Simulation summary

Li8SeS3 (Pm-3m, No. 221) by PBEsol -> static permittivity 7.6
Mg2PBr (P-6m2, No. 187) by PBEsol (remark: doubtful) -> static permittivity 12.1
Zr2SiGeO8 (I-4) by PBEsol -> static permittivity 17.1
Li4SO (P4/mmm, No. 123) by PBE -> static permittivity 13.4
SnGeS3Se (P1) by r2SCAN -> static permittivity 8.6
GeSiN2O (Cc, No. 9) by PBEsol -> static permittivity 6.8
Mg3Si2GeN3P3 (P31m, No. 157) by PBEsol -> static permittivity 10.6
HfSiC2 (P3m1, No. 156) by PBEsol (remark: doubtful) -> static permittivity 19.4
HfZrGe2O8 (P2, No. 3) by PBEsol -> static permittivity 14.6
CdI2-type magnesium bromide by PBE+D3(BJ) -> static permittivity 6.2
Zr4Co4Bi3Sb (P-43m, No. 215) by PBE (remark: doubtful) -> static permittivity 29.9
zinc-blende ZnS by PBE -> static permittivity 9.5 [experiment: static permittivity = 8.3 (sphalerite, at 10^12 Hz)]
zinc-blende magnesium selenide (F-43m, No. 216) by PBEsol -> static permittivity 7.2
rutile-type zinc fluoride by r2SCAN+D4 -> static permittivity 7.5
CsKPtC2 (P3m1) by PBE (remark: doubtful) -> static permittivity 13.6
Zn5CdS6 (P31m, No. 157) by PBE -> static permittivity 9.4
rock-salt lithium chloride (Fm-3m, No. 225) by r2SCAN -> static permittivity 12.2 [experiment: static permittivity = 12 (table mostly at 300 K)]
BaSr2Ti2SnO9 (P3m1, No. 156) by PBE -> static permittivity 367.4
Al2AsP (P-4m2, No. 115) by PBEsol (remark: doubtful) -> static permittivity 11.0
sodium yttrium sulfide (R-3m, No. 166) by PBEsol -> static permittivity 13.2
Mg2TiGeO6 (R3) by LDA -> static permittivity 14.2
Sr4TeSe3 (Pm-3m, No. 221) by PBEsol -> static permittivity 12.5
Li2O (Fm-3m) by PBE -> static permittivity 7.6 [experiment: static permittivity = 8.06 (by infrared reflectivity, on a single crystal)]
rock-salt lithium hydride by r2SCAN+D3(BJ)-ATM -> static permittivity 12.8 [experiment: static permittivity = 12.9 (table mostly at 300 K)]